{"formula": "Mn3Sn", "sg": "P63/mmc", "case": "spins ferromagnetic", "xc": "DFT (PBE)", "net magnetic moment [μB per atom]": 1.24}
{"formula": "Heusler MnFe₂Al", "sg": "Fm3̄m, cubic", "xc": "DFT (PBE)", "remark": "not the ground state", "net magnetic moment [μB per atom]": 0.50, "measured": "saturation moment per atom = 0.3425 μB (2 K, spontaneous magnetization)"}
{"formula": "vanadium dioxide(B)", "sg": "C2/m, monoclinic", "xc": "LDA+U", "net magnetic moment [μB per atom]": 0.33}
{"formula": "TiTa2", "sg": "Fd-3m", "xc": "WC", "net magnetic moment [μB per atom]": 0.26}
{"formula": "CoCl₂ (cobalt dichloride)", "sg": "P3̄m1, trigonal", "case": "using the CoBr₂ cell parameters", "xc": "DFT (LDA)", "net magnetic moment [μB per atom]": 1.00}
{"formula": "Mn₂CoCuSb₂", "sg": "R3m, rhombohedral", "xc": "DFT (LDA)", "net magnetic moment [μB per atom]": 1.33}
{"formula": "Ca₂CoO₂Cl₂", "sg": "I4/mmm, tetragonal", "xc": "DFT (r2SCAN)", "net magnetic moment [μB per atom]": 0.37}
{"formula": "L12 Ni₃Pd", "sg": "Pm3̄m, cubic", "xc": "DFT (r2SCAN)", "net magnetic moment [μB per atom]": 0.63, "measured": "Ni0.75Pd0.25 (alloy, Fm-3m): saturation moment per atom = 0.59 μB"}